DFT results

At the HSE06@PBE level, the (10-10) surface of Al5GaN6 [P31m] (4.7 Å film) shows an electron affinity of 3.10 eV.

According to GGA-PBE, a (0001) thin film of cobalt metal (Co) (about 12 Å thick, with Pd for the outermost Co) has a density of states within about 0.2 eV of the Fermi level of 0.869 states/eV per atom, a spin polarisation near the Fermi level of -58.95 % and a largest spin moment on one atom of 1.774 μB.

According to LDA, a 2D sheet of aurous iodide (AuI) [P4_2/ncm] (2 layers) has a hole mass (harmonic mean over directions) of 0.384 m_e.

At the SevenNet-l3i5 (machine-learned potential) level, a neutral O vacancy (next to 2 Ga and 1 In) in InGaAl2O6 [P1] (30-atom cell, from the pure elements) shows a formation energy of 2.84 eV.

According to LDA, gupeiite (triiron silicide) has a net magnetic moment of 1.08 μB per atom. Measurements on it find a saturation moment per atom of 1.27 μB (D0_3, 6.5 K, bulk, prepared at 800 C).

According to GGA-PBE, ordered ZnSe0.5S0.5 [P3m1] has a calculated smallest direct gap of 1.756 eV.

At the SevenNet-0 (machine-learned potential) level, the neutral Au vacancy in AlAuFeMn [F-43m] (32-atom cell, from the pure elements) shows a formation energy of 0.66 eV.

At the vdW-DF-cx level, the (11-20) surface of In5P4Sb [R3m] (8.5 Å film) shows an electron affinity of 3.81 eV.

At the PBE+rVV10L level, a sheet of Ti3SnS8 [P-3m1] (2 layers) shows a work function of 6.12 eV.

According to r²SCAN+D3(BJ), 1T'-TaTe2 [C2/m] has a lattice constant a of 14.80 Å, a lattice constant b of 3.662 Å, a lattice constant c of 9.443 Å, a density of 9.104 g/cm³, a mean distance to the nearest neighbour of 2.736 Å and a β of the conventional cell of 111.2 °. Experiment gives it a = 14.76, b = 3.63, c = 9.32 Å (X-ray diffraction at room temperature, on the paper's own axes) and a density of 9.4 g/cm³.

According to GGA-PBE, a (100) thin film of calcium pernitride (CaN2) (about 9 Å thick, with Ba for the outermost Ca) has a work function of 1.70 eV.

According to r²SCAN, the (100) face of ordered Si0.5Ge0.5O2 [P2_1] (4.3 Å film) has a surface energy of 0.56 J/m².

At the GGA-PBEsol level, Zn on the B site in wurtzite boron nitride (1 in 24) (remark: doubtful) shows a net spin moment of the cell of 0.333 μB and a largest spin moment on one atom of 0.053 μB.

According to rev-vdW-DF2, Mg on the Al site (site 1 of 3) in Al5As6Ga [Pmm2] (10% Mg) has a calculated widest gap near the Fermi level of 1.160 eV and a calculated gap between filled and empty levels of 0.000 eV.

At the GGA-PBEsol level, ε-Cu3Sn [Pmmn] shows a volume of 13.9 Å³ per atom. In the lab, it shows a volume of 14.05 Å³/atom (diffraction).

At the PET-MAD-S 1.6 (machine-learned potential) level, ordered PtGe0.5Si0.5 [P2_1/m] shows a shear modulus (Hill average) of 48.65 GPa and a Young's modulus (Hill average) of 131.8 GPa.

According to PET-OMat-S (machine-learned potential), Te on the As site in aluminium arsenide (AlAs) (1 in 16) has a substitution energy of 0.53 eV.

According to r²SCAN, the (110) face of zinc blende cadmium monoxide (9.0 Å film) has an ionization potential of 5.83 eV.

At the optB88-vdW level, the (001) face of cotunnite-type strontium dihydride [Pnma] (10.8 Å film) shows an ionization potential of 4.64 eV.

According to TPSS, CaO4Ti2 [Cmcm] has a density of states within about 0.4 eV of the Fermi level of 0.404 states/eV per atom.

At the PBE+D4 level, Te on the P site in ordered GaSb0.5P0.5 [P-4m2] (1 in 8) shows a calculated gap between filled and empty levels of 0.000 eV.

At the PBE+D3(BJ) level, a sheet of HfZrSe2Te2 [C2/m] (1 layer) (remark: doubtful) shows a density of states within about 0.2 eV of the Fermi level of 0.194 states/eV per atom.

According to GGA-PBE, the (110) face of GePb [F-43m] (4.6 Å film) has a mean distance to the nearest neighbour of 2.773 Å, a distance between the film's outermost nuclei of 2.949 Å and a shortest distance between two atoms of 2.773 Å.

According to rev-vdW-DF2, In on the Al site (site 1 of 4) in Al8Mo3 [C2/m] (1 in 24) has a density of states within about 0.4 eV of the Fermi level of 0.206 states/eV per atom.

At the PW91 level, Pb on the Cu site in CuPSr [P6_3/mmc] (1 in 8) shows a density of states within about 0.4 eV of the Fermi level of 0.191 states/eV per atom.

At the LDA level, the (100) face of As2BiGa3 [I-4m2] (4.2 Å film) (remark: doubtful: it includes the strain energy of another functional's geometry) shows a surface energy of 0.54 J/m².

According to LDA, a 2D sheet of ordered Sn0.5Ge0.5S0.5Se0.5 [Pm] (2 layers) has a calculated band gap of 0.68 eV.

According to r²SCAN, Ge on the B site (site 2 of 2) in B2InN3 [Cmc2_1] (1 in 16) has a calculated widest gap near the Fermi level of 0.824 eV and a calculated gap between filled and empty levels of 0.000 eV.

At the optB88-vdW level, a neutral Te interstitial in NbMoTe4 [P-6m2] (24-atom cell, from the pure elements) (remark: doubtful: it includes the strain energy of another functional's geometry) shows a formation energy of 3.22 eV.

According to r²SCAN+rVV10, the (0001) face of CrW4 [R-3m] (4.5 Å film) has a work function of 3.96 eV.

At the LDA level, a 2D sheet of BiSbTe3 [R3m] (3 layers) shows a hole mass (harmonic mean over directions) of 0.447 m_e.

At the r²SCAN+D3(BJ)-ATM level, the (110) face of rutile germanium(IV) oxide [P4_2/mnm] (9.4 Å film) shows an electron affinity of 5.91 eV.